Simulation summary

| Formula | Symmetry | Method | Calculated band gap [eV] | measured |
|---|---|---|---|---|
| Y₂SrTe₄ | P2/m | r2SCAN+rVV10 | 0.99 | - |
| ordered Na₀.₅Li₀.₅VO₃ | C2/c | HSE06 | 4.72 | - |
| MoSc₂O₆ | P4₂/mnm | HSE06 | 3.08 | - |
| GaTiMn₂ | P4/mmm | r2SCAN | 0.00 | - |
| Mg₂PbCl₆ | P-31m | HSE06 | 4.87 | - |
| In2BiSe | I41/amd | HSE06 | 0.00 | - |
| Nb₂HfC₃ | P-3m1 | r2SCAN | 0.00 | - |
| V₅Cs₂O₁₃ | I4mm | r2SCAN | 0.98 | - |
| In₂ZnSiAs₄ | I-42m | HSE06 | 1.10 | - |
| GaZnAgTe₃ | Cm | HSE06 | 0.93 | - |
| MnSc2Se2S2 | Cm | HSE06 | 1.77 | - |
| hexagonal zinc telluride | P6₃mc | HSE06 | 2.35 | ZnTe (P63mc): band gap 2.3 eV (nanostructure, micro-photoluminescence of single nanowires at room temperature) |